Simulation summary

At the PBE level, NaHCl₂ (R3̄m) shows a shear modulus of 4.2 GPa and a Young's modulus (Y) of 12 GPa.

According to HSE06, SmMoO₄Cl (C2/m) has a density ρ of 4.52 g/cm3.

At the r2SCAN level, LuVOs₂ (Pm3̄m) shows a shear modulus of 95 GPa and a Young's modulus (Y) of 248 GPa.

At the r2SCAN+U+rVV10 level, MnMoBr₄ (P4̄2c) shows an E_f of -0.86 eV/atom.

According to PBE, hR24-WB₃ has a net magnetization of 0.00 Bohr magnetons per atom.

According to r2SCAN, quadruple perovskite CaCu₃Fe₄O₁₂ (Im3̄) has a largest local moment of 3.14 Bohr magnetons, a magnetic polarization J of 0.80 T, an unsigned degree of spin polarisation at EF of 69 % and a ferromagnetic stabilization energy relative to the lowest competing magnetic order of 51 meV per magnetic atom.

At the r2SCAN+U level, CsMoO(P₂O₇) (P2₁/c) shows an E_f of -2.40 eV/atom.

At the PBE level, Na₂NiO₂ (Immm) shows a density ρ of 3.59 g/cm3 and a cohesive energy of 3.82 eV/atom.

At the r2SCAN level, SrZrBi (I4/mmm) (spin-restricted) shows a volume per atom of 31.0 Å³/atom.

At the PBE level, LaBi(BO₃)₂ (P2₁) shows a calculated electronic band gap of 4.05 eV.

At the r2SCAN+D3 level, OsC₂O₂I₃ (P1) shows a volume per atom of 28.2 Å³/atom.

At the r2SCAN level, osbornite (TiN) shows a volume per atom of 9.5 Å³/atom. In the lab, it shows a volume of 9.49 Å³/atom (diffraction).

At the r2SCAN level, BaMg₂(PO₄)₂ (P3̄) shows an E_f of -2.94 eV/atom.

At the r2SCAN+D4 level, O₂H₄I₃Cl (Pm) shows a net magnetization of 0.00 Bohr magnetons per atom.

According to r2SCAN+rVV10, RbKTe (P4/nmm) has a net magnetization of 0.00 Bohr magnetons per atom.

At the PBE level, ZrSiS (P4/nmm) shows an E_f of -1.23 eV/atom.

According to r2SCAN, UMo₂N₆ (Amm2) has a volume per atom of 13.4 Å³/atom.

At the r2SCAN level, Hf₂SnO₆ (P2₁/c) shows a volume per atom of 12.2 Å³/atom.

At the PBE level, Ce₂Os₉B₆ (P6/mmm) shows a net magnetization of 0.00 Bohr magnetons per atom.

According to r2SCAN+U, Cs₂MgVF₆ (Fm3̄m) has a density ρ of 4.98 g/cm3 and a ΔE vs. competing phases of 26 meV per atom.

According to LAK, orthorhombic Sr2Si (Pnma) has a density ρ of 3.35 g/cm3 and a ΔE vs. competing phases of 12 meV per atom.

At the derived from G0W0@HSE06 level, Cs2H17 (P3) (start: HSE06) shows a one-shot GW bandgap correction ΔEg on top of HSE06 of 2.07 eV.

According to HSE06, K₂SnBr₆ (R3̄) has a calculated electronic band gap of 2.60 eV.

At the r2SCAN level, BaRu2P2 (I4/mmm) shows a volume per atom of 19.9 Å³/atom.